First-principles data

| Formula | Space group | experiment | Theory | Volume [Å³ per atom] |
|---|---|---|---|---|
| Rb3NaCd2F9 | P-3m1 | - | DFT (r2SCAN) | 17 |
| ThCuSnH | P-3m1 | - | DFT (r2SCAN) | 18 |
| CuTa2P | #11 | - | DFT (r2SCAN) | 14 |
| Sr2SeS | #160 | - | r2SCAN+rVV10 | 29 |
| Tl3BiP2O8 | #164 | - | DFT (r2SCAN) | 17 |
| SrMgRh4 | F-43m | - | DFT (r2SCAN) | 17 |
| KAs2F7 | #14 | - | r2SCAN+rVV10 | 15 |
| C7H5NOS | #2 | - | r2SCAN+rVV10 | 10 |
| V2K4O5S2 | #12 | - | DFT (r2SCAN) | 21 |
| MgNiRh2 | P4/mmm | - | DFT (r2SCAN) | 13 |
| Pt4La4Ca | #87 | - | DFT (r2SCAN) | 30 |
| Pt7Ni5 | #2 | - | DFT (r2SCAN) | 14 |
| Co2CaGe2 | #129 | - | DFT (r2SCAN) | 16 |
| SbHSF10 | P21/c | volume 13.96 Å³/atom (130 K, diffraction) | r2SCAN+rVV10 | 13 |
| Fr2Np3O8(TeO3)2 | P-1 | - | DFT (r2SCAN) | 20 |
| Ni4Hf2ScGe4 | #71 | - | DFT (r2SCAN) | 15 |